First-principles data

* cubic Ga2CaO4 in No. 227: r²SCAN ρ 4.890 g/cm3, average nearest-neighbor distance ⟨d_NN⟩ 2.049 angstrom, lattice parameter along the a axis 8.713 angstrom, mean nearest-neighbour (NN) distance of calcium for a coordination number of 4 2.168 angstrom
* monoclinic Sc2Cu2STe3 in No. 5: r²SCAN lattice parameter along the a axis 13.77 angstrom, lattice parameter b 4.427 angstrom, c lattice constant 6.435 angstrom, ρ 5.608 g/cm3, average nearest-neighbor distance ⟨d_NN⟩ 2.462 angstrom, angle between the a and c axes of the conventional cell 107.5 deg
* rhombohedral Nb3Hf2TiC3 in No. 146: PBEsol density of electronic states g(E) within roughly 0.2 eV on either side of the Fermi level 0.974 states/eV per atom
* orthorhombic V2ZnO6 in No. 38, +1% biaxial strain parallel to (001): DD-r2SCANH calculated smallest valence-to-conduction band gap at the same k-point 4.608 eV; vs observed: unstrained V2ZnO6 (C2/m): smallest direct gap = 2.6 eV (powder, diffuse reflectance)
* rhombohedral ZnSiF6 in No. 148: r2SCAN+D4+SOC volume per atom 10.8 Å³/atom
* tetragonal Ag8TaSc in No. 83: OFR2 volume per atom 17.0 Å³/atom
* cubic TiO2 in No. 227: PBEsol highest Γ-point phonon frequency of the simulation cell 995.1 1/cm
* rhombohedral Cu2AgBa2 in No. 166: SOGGA formation energy per atom 0.01 eV/atom
* CdZnHg2STe3 in Amm2: rSCAN (remark: doubtful: the gap is so narrow that the bands may be inverted) orientationally averaged effective hole mass (harmonic average) 0.069 m₀
* tetragonal Ga2Co in No. 123, +2% biaxial strain parallel to (110): r²SCAN bulk resistivity at room temperature 10.5 μΩ·cm
* tetragonal GaRu2W in No. 123: optB86b-vdW formation energy per atom -0.18 eV/atom
* orthorhombic Pb3Co2Mn in No. 65, fixed MnCo2Sn3 cell: r²SCAN calculated energy gap 0.00 eV